Simulation summary

formula	symmetry	system	experiment	functional	result
NbTeI	P31m	-	-	r2SCAN+rVV10	cell volume per atom 29 Å³/atom
Bi12GeO20	I-4	-	Bi12GeO20 (cubic, I23): density = 9.2 g/cm³ (single crystal)	DFT-HSE06	calculated E_g^dir 3.55 eV; ρ 8.80 g/cm³; formation energy ΔE_cp relative to the most competing phases 30 meV atom⁻¹
ScZrNb4Cu3	P4/nmm	spin-orbit: if heavy	-	anisotropic Eliashberg theory in r2SCAN	superconducting transition temperature from anisotropic Eliashberg theory in r2SCAN, including any correction for spin-orbit coupling 14.0 K
V3Si2O8	Pc	-	-	r2SCAN+U	cell volume per atom 10 Å³/atom
silver bismuth oxide (Ag4Bi2O5)	Pnna	-	-	r2SCAN+rVV10	net magnetic moment μ 0.0 μB per atom
sodium copper hafnium oxide (NaCu3Hf2O6)	P6_3/mcm	-	-	r2SCAN+U	E_f -2.4 eV atom⁻¹
intermetallic Li3Pt2In3	P-4m2	-	-	DFT-r2SCAN	spin polarization of the current (negative for minority spin) 0.00 %; ħω_p (minimum over directions) 5.84 eV; intraband plasma frequency maximised over crystal directions 6.77 eV; ρλ 11.8 10⁻¹⁶ Ω m²; best-axis ρλ product 10.8 10⁻¹⁶ Ω m²; ρλ along the worst axis 14.4 10⁻¹⁶ Ω m²
intermetallic LiGa2	P6_222	(0001) facet	-	DFT-r2SCAN	workfunction 3.7 eV
sodium cobalt arsenide (Na3Co4As4)	I-43m	-	-	DFT-r2SCAN	cell volume per atom 17 Å³/atom
zinc beryllium telluride (ZnBeTe2)	R3m	(11-20) facet	-	r2SCAN+rVV10	specific surface energy 0.5 J/m^2
Tl2CdSiTe4	I-42m	temperature: 600, bands: hse06, carriers: electrons, doping: 19	-	strained cells' stresses (r2SCAN)	longitudinal modulus C_L as entered in AMSET 39 GPa
Bi2TeSe2	R3m	-	Bi2TeSe2 (alloy, R-3m): band gap = 0.25 eV (ARPES at 10-80 K)	DFT-HSE06	calculated E_g 1.0 eV
Bi2Te3	C2/m	-	-	r2SCAN with spin-orbit coupling	signed inversion gap at the r2SCAN level (positive if normal, negative if inverted) 0.22 eV
ZnGe3Si4As2	I-4m2	-	-	DFT-HSE06	calculated E_g 0.7 eV
bismuth telluride (Bi4Te)	P-3m1	-	-	r2SCAN+rVV10	cell volume per atom 35 Å³/atom
orthorhombic nickel monosilicide	Pnma	-	-	DFT-PBEsol	resistivity of a square wire of width 8 nm at room temperature 16.7 μΩ-cm
B22P3S4	R-3m	-	-	DFT-r2SCAN	cell volume per atom 10 Å³/atom
GeOsS	P2_12_12_1	-	-	r2SCAN+rVV10	rigidity modulus 122 GPa; Young modulus 297 GPa
CdZnAsP	P212121	-	-	DFT-r2SCAN	B_0 69 GPa
brannerite-type magnesium metavanadate	-	-	-	DFT-HSE06	calculated E_g 4.2 eV
tantalum copper carbide (Ta2CuC)	R-3m	-	-	DFT-r2SCAN	net magnetic moment μ 0.0 μB per atom
RbB4N4	P-6m2	-	-	r2SCAN+rVV10	cell volume per atom 18 Å³/atom
magnesium mercury selenide (Mg2HgSe3)	Cc	-	-	r2SCAN+rVV10 with the gap of HSE06, with independent particles	max. principal RI (λ = 1550 nm) 2.40
YSbO3	Pnma	-	-	DFT-HSE06	calculated E_g^dir 3.84 eV; calculated E_g (with SOC) 3.43 eV